compound & space group & case & theory & remark & highest zone-center phonon [cm-1] & experiment \\
\hline
alpha-AuTi & - & +2.4% uniaxial strain along [001] & LDA & without LO-TO splitting & 290 & - \\
CsLiO2Cl & Cm & - & r²SCAN & without LO-TO splitting & 1214 & - \\
AuGeP & P3m1 & - & PET-OMat-S (machine-learned potential) & without LO-TO splitting & 193 & - \\
ScIrGa5 & P4/mmm & - & GGA-PBEsol & without LO-TO splitting & 258 & - \\
delafossite InAgO$_2$ & R-3m & -3% uniaxial strain along [11-20] & r²SCAN & without LO-TO splitting & 617 & unstrained InAgO2 (3-layer polytype, R-3m): highest zone-centre phonon 614 cm⁻¹ (powder, Raman) \\
LaScPt2Zn & I-4m2 & +3% biaxial strain in the (001) plane & GGA-PBEsol & without LO-TO splitting & 244 & - \\
ordered Mg$_{0.2}$Cd$_{0.8}$Se & I-4m2 & - & BEEF-vdW & without LO-TO splitting & 290 & - \\
SnV & R-3m & on the lattice of SiSn & PET-OMat-S (machine-learned potential) & without LO-TO splitting & 310 & - \\
In2Ga2BAs5 & I-4m2 & - & GAM & without LO-TO splitting & 514 & - \\
HgZn3STe3 & P3m1 & +2.4% biaxial strain in the (10-10) plane, other dimensions held & r²SCAN & without LO-TO splitting & 286 & - \\
CrB-type CaSi & - & - & PET-OMAD-S (machine-learned potential) & without LO-TO splitting & 381 & CaSi (Cmcm): highest zone-centre phonon 355.9 cm⁻¹ (film, micro-Raman at room temperature) \\
PtTi$_2$S$_2$Se$_4$ & P3m1 & on the lattice of Sn2PtS2Se4 & r²SCAN+rVV10 & without LO-TO splitting & 311 & - \\
Cd$_3$MgSeTe$_3$ & R3m & - & r²SCAN & without LO-TO splitting & 256 & - \\
W$_3$Nb$_2$Zr & P4/mmm & - & PET-MAD-S 1.6 (machine-learned potential) & without LO-TO splitting & 222 & - \\
In5AlAs6 & Pmm2 & - & PET-OMAD-S (machine-learned potential) & without LO-TO splitting & 331 & - \\
ordered Hf$_{0.2}$Zr$_{0.8}$Se$_2$ & P-3m1 & +1% uniaxial strain along [11-20] & r²SCAN+rVV10 & without LO-TO splitting & 264 & - \\